Computed values

rhombohedral Fe6ZrGe4 (R-3m, #166); PET-OMat-S (machine-learned potential) (remark: not the ground state); bulk modulus: 134 GPa
MnBiO4, thin (110)-oriented layer, about 8 Å thick (on the ordered crystal's own axes), with Se for the outermost O; DFT-LDA; net spin moment: 0.56 μB per atom
LiAlSe2 (I-42d), (110) surface, 10.3 Å film; HSEsol; calculated smallest valence-to-conduction band gap at the same k-point: 3.603 eV [measured: bulk LiAlSe2 (Pna21): band gap = 3.6 eV (powder, optical band gap)]
monoclinic FrPbSb(110) surface (C2/m, #12), 8.6 Å film; HISS; electron affinity (EA): 2.99 eV
orthorhombic In8N3As5 (Pmm2, #25), substitutional P on the As site (site 1 of 3), 1 in 10; HSE06 hybrid DFT; calculated HOMO-LUMO energy gap ΔEHL: 0.000 eV
rhombohedral ScAsO3 (R3m, #160), neutral Sc vacancy, 35-atom cell, from the pure elements; r2SCAN meta-GGA; formation energy: 10.88 eV
Au3Ag2In (P-6m2), (11-20) surface, 8.9 Å film; vdW-DF3-opt1; DOS within ~0.2 eV of EF: 0.335 states/eV per atom
trigonal HfNbCN(11-20) surface (P3m1, #156), 4.7 Å film; DFT-LDA (remark: doubtful: it includes the strain energy of another functional's geometry); surface energy: 3.47 J/m²
Nb2SSe3 (P-6m2), Ta substituting for Nb (site 1 of 3), 1 in 12; rVV10; substitution energy E_sub: 0.07 eV
rhombohedral In3GaAl3N7 (R3m, #160); r2SCAN+rVV10; calculated largest energy gap near the Fermi level: 0.866 eV; calculated HOMO-LUMO energy gap ΔEHL: 0.866 eV
trigonal RbGeVCl6 (P312, #149), neutral interstitial He, 27-atom cell, from the pure elements; DFT-LDA (remark: doubtful: it includes the strain energy of another functional's geometry); formation energy: -0.02 eV
monoclinic PtAu3In2 (C2/m, #12); OFR2; DOS within ~0.4 eV of EF: 0.321 states/eV per atom
MgCu2Se2 (R-3m), (11-20) surface, 15.7 Å film; r2SCAN+D3(BJ)-ATM; electron affinity (EA): 4.05 eV
monoclinic Cs4IrO4 (C2/m, #12); r2SCAN meta-GGA; formation energy per atom: -1.36 eV per atom
tetragonal Ca2TiPt3Si4 (P-4m2, #115), neutral Si vacancy (site 2 of 3), 40-atom cell, from the pure elements; AM05 (remark: doubtful: it includes the strain energy of another functional's geometry); formation energy: 1.76 eV
monoclinic CuF3 (copper(III) fluoride) (C2/m, #12), two-dimensional (2D) nanosheet, 1 layer; r2SCAN+D4; electron affinity (EA): 8.40 eV